r²SCAN+rVV10 gives CdCuZr8 (P4/mmm, No. 123) a magnetic moment of 0.00 μB/atom. r²SCAN+D4 predicts that W3Te2SeS3 (Cm, No. 8) has a computed band gap E_g of an isolated single layer of 1.50 eV. r²SCAN+rVV10 predicts that SnHgBa (P6_3/mmc, No. 194) has a magnetic moment of 0.00 μB/atom. r²SCANh gives Sn7Ni3Na6O20 (P-1, No. 2) a magnetic moment of 0.06 μB/atom. r2SCAN predicts that Zr4NiS8 (F-43m, No. 216) (remark: the magnetic order is undecided) has a max. atomic moment of 0.31 μB, a μ_0M_s of 0.01 T, a magnitude of the spin polarization at the Fermi level of 62 % and an E(lowest non-FM order) − E(FM) of 3.8 meV per magnetic atom. r2SCAN predicts that IrEuSi3 (I4mm, No. 107) has a formation energy from the elements of -0.77 eV per atom. r²SCAN+U predicts that VF2 (vanadium difluoride) (I4_1/amd, No. 141) has a V/N of 13.4 Å³/atom. When VF2 (P42/mnm) is measured, the volume is 12.44 Å³/atom (diffraction). r2SCAN predicts that RhGdF6 (R-3, No. 148) has a computed energy band gap of 2.52 eV. r2SCAN predicts that Au4Y (I4/m, No. 87) has a bulk modulus of 124 GPa. an optimally tuned hybrid predicts that SiCO4 (I-4, No. 82) has a computed energy band gap of 11.37 eV. HSE06 predicts that LiFeSe2 (I-42d) has an E_g^HSE06 of 2.18 eV. HSE06 gives Zn2SnON2 (Cmc21) a computed energy band gap of 1.57 eV. r2SCAN gives AgHTe (P2_13, No. 198) a computed energy band gap of 1.53 eV. r2SCAN predicts that the (110) facet of TcW3 (Fm-3m, No. 225) has a surface energy of 3.22 J/m^2. r2SCAN gives Mn2CuLiN2 (Pm, No. 6) a magnetic moment of 0.00 μB/atom. PET-MAD corrected by r²SCAN predicts that BaCu8P4 (I4/m) has a latent heat of melting normalised by the volume of the cold crystalline solid of 1.68 kJ/cm³.